Pt4GeSi (P-6m2), at 2.5 GPa by PBEsol => a 4.133 Å, c 5.985 Å, density 16.52 g/cm³, average distance from each atom to its closest neighbor 2.525 Å, average first-shell bond length around the Pt site 2.761 Å
cubic barium zirconium oxide, -3% biaxial strain in the (001) plane by AM05 => V/N 14 Å3/atom [measured: unstrained BaZrO3 (Pm-3m): volume = 14.73 Å³/atom (diffraction)]
molybdenum platinum selenide (MoPtSe4) (Cmmm) by PBE => total magnetic moment per atom 0.1 μB per atom
CuCo2Ni3 (C2/m) by EAM (force field) => frequency of the lowest Γ-point optical mode (negative values denote imaginary frequencies) 160.3 cm^-1
rock-salt HfN (Fm-3m), -3% uniaxial strain along [001] by PBE => density 13.98 g/cm³, average distance from each atom to its closest neighbor 2.199 Å, minimum first-shell coordination distance d_min of Hf 2.199 Å, longest Hf–neighbour distance in the first coordination sphere 2.280 Å, mean ε_trans 0.571 % [measured: unstrained HfN (fcc, Fm-3m): density = 13.84 g/cm³ (theoretical density)]
InScSTe2, sheet, +2% biaxial strain in its plane by LDA => strain energy 7.209 meV atom⁻¹, average in-plane stress (tensile positive) 2.075 N/m
La2GeSiO7 (Cm) by r2SCAN => static ε_r 11
KLaZr2O6 (I-42m) by r2SCAN => a 5.746 Å, c 8.416 Å, density 5.455 g/cm³, average distance from each atom to its closest neighbor 2.203 Å
VMoN2 (P-3m1), +3% uniaxial strain along [0001], other dimensions held by rSCAN => computed band-gap energy 0.0 eV
TiTaRuCu (F-43m) by optB88-vdW => DOS within ~0.2 eV of E_F 0.825 states/eV per atom, mean Fermi velocity ⟨v_F⟩ 2.663 10⁵ m/s
zinc mercury telluride (ZnHgTe2) (R3m), -2% biaxial strain in the (0001) plane by Stillinger-Weber (force field) => V/N 30 Å3/atom
indium scandium nitride (InScN2) (P-4m2) by GW (G0W0 from PBE) => computed band-gap energy 2.0 eV
PtNi3SiGe3 (Pm) by PBE => DOS within ~0.2 eV of E_F 0.337 states/eV per atom
intermetallic WRu (P-6m2) by vdW-DF-C09 => bulk modulus 331 GPa
Hf2SSe3 (P3m1), -1.2% uniaxial strain along [11-20] by PBE+D3(BJ) => a 3.682 Å, c 12.03 Å, density 7.418 g/cm³, average distance from each atom to its closest neighbor 2.616 Å, minimum first-shell coordination distance d_min of Se 2.654 Å, longest Se–neighbour distance in the first coordination sphere 2.679 Å
intermetallic ThFe4Al8 (I4/mmm), -0.75% uniaxial strain along [110] by MACE-MPA-0 (machine-learned potential) => V/N 15 Å3/atom